Q: What does HSE06 give for the (100) surface of IrB in P4/nmm (12.8 Å film)?
A: The average DOS within approximately ±0.2 eV of the Fermi level is 0.298 states/eV per atom.

Task: estimate the PBEsol result for a (010)-oriented surface of zirconium cobalt sulfide Zr2CoS4 in No. 8 (7.2 Å thick film).
Answer: computed energy gap 0.00 eV

Task: estimate the HSE12s result for a (100)-oriented surface of intermetallic Au3Cu in No. 139 (9.9 Å thick film).
Answer: computed energy gap 0.00 eV
In the lab, bulk Au3Cu (ordered L1_2, Pm-3m) shows a band gap of 0 eV (metallic, no gap).

Task: estimate the HSE06+D3(BJ) result for the P_S defect (site 1 of 2) in Hf3ZrS2Se6 in No. 156 (on 1 of 8 sublattice sites) (remark: doubtful).
Answer: computed largest Eg near the Fermi energy 0.847 eV

Task: estimate the PBEsol result for Mn2AlB2 MAB phase in No. 65.
Answer: atomic volume 8.9 A^3/atom
In the lab, it shows a volume of 9.35 Å³/atom (diffraction).

Q: What does HSE06 give for the W_Ti defect (site 1 of 3) in intermetallic Ti4Ni3 in No. 148 (on 1 of 16 sublattice sites)?
A: The average DOS within approximately ±0.4 eV of the Fermi level is 0.733 states/eV per atom.

Task: estimate the PBEsol result for a (11-20)-oriented surface of indium tin antimonide InSnSb in No. 156 (10.7 Å thick film).
Answer: work function Φ 4.16 eV

Task: estimate the rVV10 result for Ga2TeS in No. 12.
Answer: polycrystalline shear modulus in the Voigt-Reuss-Hill approximation 14.59 GPa, aggregate Young's modulus Y (VRH) 37.24 GPa and Poisson's ratio (Hill) 0.276

Q: What does r2SCAN give for a (100)-oriented surface of rutile IrO2 (11.2 Å thick film) (remark: doubtful: it includes the strain energy of another functional's geometry)?
A: The surface energy σ is 2.35 J/m2.

Task: estimate the r2SCAN result for the B_Pt defect in moncheite (PtTe2) (on 1 of 18 sublattice sites).
Answer: average DOS within approximately ±0.4 eV of the Fermi level 0.341 states/eV per atom

Q: What does AM05 give for Al substituting for Hg (site 3 of 3) in MgCd4Hg3S8 in P3m1 (1 in 9) (remark: doubtful: it includes the strain energy of another functional's geometry)?
A: The substitution energy is -1.01 eV.

Task: estimate the r2SCAN+D3(BJ)-ATM result for the neutral V_Cu defect in BaCu2GeS4 in No. 152 (pure-element reservoirs, 24-atom supercell).
Answer: formation energy 0.88 eV

Task: estimate the r2SCAN result for the neutral Te_Sb defect in Ag2SnSbTe4 in No. 10 (pure-element reservoirs, 32-atom supercell).
Answer: formation energy 0.58 eV

Task: estimate the WC result for a (110)-oriented surface of intermetallic PtNi2CuAl2 in No. 99 (6.2 Å thick film) (remark: doubtful).
Answer: average DOS within approximately ±0.2 eV of the Fermi level 0.634 states/eV per atom

Task: estimate the PBEsol result for a (001)-oriented film of intermetallic Zr3Sn (approx. thickness 10 Å, Al instead of the outermost Sn).
Answer: average nearest-neighbor distance 2.964 Å, out-of-plane distance between the outermost atoms 7.487 Å and nearest-neighbour separation between a substitutional atom and the host film 2.926 Å

Q: What does r2SCAN+rVV10 give for Ca2Tl2S2BrCl in No. 6?
A: The computed energy gap is 2.74 eV.

Task: estimate the HISS+SOC result for the cesium iridium hydride Cs3IrH6 in No. 225.
Answer: computed energy gap 4.32 eV

Task: estimate the r2SCAN result for the (110) surface of TiVRhGa in F-43m (10.8 Å film).
Answer: work function Φ 4.43 eV

Task: estimate the rev-vdW-DF2 result for a (110)-oriented surface of hafnium titanium carbide HfTi4C5 in No. 12 (8.8 Å thick film).
Answer: average DOS within approximately ±0.2 eV of the Fermi level 0.228 states/eV per atom

Q: What does optPBE-vdW give for the (100) surface of WCo2Ni in I-4m2 (3.5 Å film)?
A: The net magnetization is 0.68 μ_B/atom.

Task: estimate the HSE06 result for the neutral Vac_V defect (6-fold site) in intermetallic V9W4 in No. 166 (supercell of 52 atoms).
Answer: average DOS within approximately ±0.4 eV of the Fermi level 0.551 states/eV per atom

Q: What does r2SCAN give for a (001)-oriented surface of intermetallic Ti2Fe3Pt4 in No. 12 (7.7 Å thick film) (remark: doubtful)?
A: The work function Φ is 4.22 eV.

Q: What does r2SCAN give for the neutral V_Rb defect in rubidium magnesium antimonide RbMg4Sb3 in No. 166 (pure-element reservoirs, 32-atom supercell)?
A: The formation energy is 2.70 eV.

Task: estimate the LDA result for the niobium palladium platinum germanide Nb2PdPtGe2 in No. 26 (remark: doubtful: it includes the strain energy of another functional's geometry).
Answer: NbPtGe–NbPdGe mixing energy (Pnma endmembers as reference) -5.855 meV atom⁻¹

Q: What does PBEsol give for intermetallic Ag2Zn5Al in No. 139?
A: The average DOS within approximately ±0.4 eV of the Fermi level is 0.291 states/eV per atom.

Task: estimate the r2SCAN result for Ge3SnSiC3 in Cm.
Answer: Ge3Si2C3–Ge3Sn2C3 mixing energy (Fmm2 endmembers as reference) -7.729 meV atom⁻¹

Q: What does TASK give for a (110) film of CV2 (about 7 Å thick, with Ti for the outermost V)?
A: The average DOS within approximately ±0.2 eV of the Fermi level is 0.741 states/eV per atom.

Q: What does mBEEF give for C substituting for N (next to 6 Ta) in Ta2MoN3 in P-6m2 (1 in 12) (remark: doubtful: it includes the strain energy of another functional's geometry)?
A: The substitution energy is 0.76 eV.

Task: estimate the HSE06 result for the zirconium platinum silicide ZrPtSi in No. 62.
Answer: computed energy gap 0.00 eV

Task: estimate the HSE12s result for the (010) surface of SrTiO3 in P21/m (3.8 Å film).
Answer: conduction band minimum below the vacuum level 1.18 eV
As measured, SrTiO3 (Pm-3m) has an electron affinity of 3.9 eV.

Q: What does HSE06 give for the Cu_Ru defect (site 1 of 4) in intermetallic Ru7Ir3 in No. 187 (4.76% Cu-doped)?
A: The average DOS within approximately ±0.4 eV of the Fermi level is 0.676 states/eV per atom.

Task: estimate the N12-SX result for a sheet of MgSb2F8 in C2/m (2 layers).
Answer: ionization potential (IP) 7.41 eV